{"compound": "RhBO3", "space_group": "R-3c", "method": "r2SCAN+rVV10", "energy of formation [eV/atom]": -1.8}
{"compound": "Zn3InGaN4", "space_group": "P63cm", "method": "r2SCAN meta-GGA", "energy of formation [eV/atom]": -0.1}
{"compound": "Bi2SnO4", "space_group": "P21", "method": "r2SCAN+rVV10", "energy of formation [eV/atom]": -1.3}
{"compound": "ScIrB2", "space_group": "Pnma", "system": "NM calculation", "method": "r2SCAN meta-GGA", "energy of formation [eV/atom]": -0.9}
{"compound": "Be3Sb2P4", "space_group": "P21212", "method": "r2SCAN+rVV10", "energy of formation [eV/atom]": -0.2}
{"compound": "indium(III) hydroxide (In(OH)3)", "space_group": "R-3", "method": "r2SCAN+rVV10", "energy of formation [eV/atom]": -1.4, "lab value": "In(OH)3 (Im-3): formation enthalpy -895 kJ/mol (298 K)"}
{"compound": "Li6O2(O2)", "space_group": "P21/c", "method": "r2SCAN meta-GGA", "energy of formation [eV/atom]": -1.8}
{"compound": "PbHg2F6", "space_group": "P321", "method": "r2SCAN meta-GGA", "energy of formation [eV/atom]": -1.9}
{"compound": "MgNiZrO4", "space_group": "P1", "method": "r2SCAN+U", "energy of formation [eV/atom]": -2.8}
{"compound": "CoFeF5", "space_group": "P-1", "method": "r2SCAN+U", "energy of formation [eV/atom]": -2.5}
{"compound": "Y4InN5", "space_group": "P3m1", "method": "r2SCAN meta-GGA", "energy of formation [eV/atom]": -1.6}
{"compound": "Cu2FeAlO5", "space_group": "P1", "method": "r2SCAN+U", "energy of formation [eV/atom]": -1.7}
{"compound": "ZnAl2TaS6", "space_group": "R-3m", "method": "r2SCAN+rVV10", "energy of formation [eV/atom]": -1.1}
{"compound": "SrNiAlSi2", "space_group": "R-3m", "method": "r2SCAN meta-GGA", "energy of formation [eV/atom]": -0.5}
{"compound": "B20 PtGa", "method": "r2SCAN meta-GGA", "energy of formation [eV/atom]": -0.7, "lab value": "formation enthalpy -114.6 kJ/mol (298 K, direct synthesis calorimetry)"}
{"compound": "V3W5Cu2", "space_group": "P-1", "method": "r2SCAN meta-GGA", "energy of formation [eV/atom]": -0.1}
{"compound": "SrPdSc2O6", "space_group": "P21/c", "method": "r2SCAN meta-GGA", "energy of formation [eV/atom]": -2.7}
{"compound": "WMoO4", "space_group": "Pmc21", "method": "r2SCAN+U", "energy of formation [eV/atom]": -2.0}
{"compound": "SrRh2Se4", "space_group": "P2/c", "method": "r2SCAN meta-GGA", "energy of formation [eV/atom]": -1.0}
{"compound": "FePdSnGeS4", "space_group": "P-1", "method": "r2SCAN+rVV10", "energy of formation [eV/atom]": -0.3}
{"compound": "CuHgPCl", "space_group": "C2/m", "method": "r2SCAN+rVV10", "energy of formation [eV/atom]": -0.4}
{"compound": "β-ytterbium orthoborate", "method": "r2SCAN meta-GGA", "energy of formation [eV/atom]": -3.1}
{"compound": "CrFeGe", "space_group": "Pnma", "method": "r2SCAN meta-GGA", "energy of formation [eV/atom]": 0.0}
{"compound": "In2AlAsP2", "space_group": "R-3m", "method": "r2SCAN+rVV10", "energy of formation [eV/atom]": -0.4}
{"compound": "NbFe2B4", "space_group": "Immm", "method": "r2SCAN meta-GGA", "energy of formation [eV/atom]": -0.5}
{"compound": "Rh2PdSi3", "space_group": "P21/c", "method": "r2SCAN meta-GGA", "energy of formation [eV/atom]": -0.8}
{"compound": "BiNi2AlO6", "space_group": "R3", "method": "r2SCAN+U+rVV10", "energy of formation [eV/atom]": -1.7}
{"compound": "MgIn2Te4", "space_group": "I-42m", "method": "r2SCAN+rVV10", "energy of formation [eV/atom]": -0.6}
{"compound": "TiSnO4", "space_group": "Pmc21", "method": "r2SCAN meta-GGA", "energy of formation [eV/atom]": -2.5}
{"compound": "In2MoO5", "space_group": "Cc", "method": "r2SCAN+U", "energy of formation [eV/atom]": -1.9}
{"compound": "CuTi2MoO6", "space_group": "P21/c", "method": "r2SCAN+U", "energy of formation [eV/atom]": -2.5}
{"compound": "Na2AgLuBr6", "space_group": "P-31c", "system": "NM calculation", "method": "r2SCAN+rVV10", "energy of formation [eV/atom]": -1.6}